GGA-PBEsol gives RbLaAsCl (R3m) (-0.5% biaxial strain in the (0001) plane) a mean atomic volume of 32.6 Å³ per atom.

r²SCAN predicts that La2Ag4MgCd (P4/mmm) has a mean atomic volume of 23.5 Å³ per atom.

PET-OMat-S (machine-learned potential) predicts that Ni₃Ag₃Sn₂ (Pmm2) has a mean atomic volume of 16.1 Å³ per atom.

SCAN gives rock salt scandium nitride a mean atomic volume of 11.3 Å³ per atom. Experimentally, it has a volume of 10.94 Å³/atom (diffraction).

GGA-PBE gives Zn₂MoWO₈ (I4̄) a mean atomic volume of 14.3 Å³ per atom.

PET-OMAD-S (machine-learned potential) gives indium phosphide a mean atomic volume of 25.4 Å³ per atom. Measurements on InP (F-43m) find a volume of 25.27 Å³/atom (diffraction).

GGA-PBE predicts that tellurium (Pm3̄m) has a mean atomic volume of 32.7 Å³ per atom. Experimentally, Te (P3221) has a volume of 33.77 Å³/atom (diffraction).

PET-OMat-S (machine-learned potential) gives Ti₂V₂Si₃Ni (Pm) a mean atomic volume of 13.9 Å³ per atom.

AM05 predicts that Zr₃Ge₂SiN₈ (Pm) has a mean atomic volume of 14.4 Å³ per atom.

PBE+D3(BJ) gives 1T-TiSe2 (P-3m1) (-3.6% biaxial strain in the (0001) plane) a mean atomic volume of 19.5 Å³ per atom. Experimentally, unstrained TiSe2 (P-3m1) has a volume of 21.80 Å³/atom (diffraction).

PET-OMAD-S+D3(BJ) (machine-learned potential) predicts that KLi2F3 (Immm) (at 4.5 GPa) has a mean atomic volume of 10.7 Å³ per atom.

CHGNet 0.3.0 (machine-learned potential) gives Ga₂AlAs₃ (Imm2) (ε_biax = -1.6% in the (001) plane) a mean atomic volume of 23.5 Å³ per atom.

GGA-PBE predicts that GaAl3As4 (P2/m) (+1% biaxial strain in the (100) plane) has a mean atomic volume of 19.2 Å³ per atom.

PET-MAD-S 1.6 (machine-learned potential) predicts that GeSi₅C₆ (P3m1) has a mean atomic volume of 10.6 Å³ per atom.

r²SCAN gives Sn3Si3N8 (Pm) (+1.2% biaxial strain in the (010) plane) a mean atomic volume of 13.5 Å³ per atom.

r²SCAN predicts that pyrite iron disulfide (Pa3̄) has a mean atomic volume of 13.2 Å³ per atom. Measurements on FeS2 (Pa-3) find a volume of 13.24 Å³/atom (diffraction).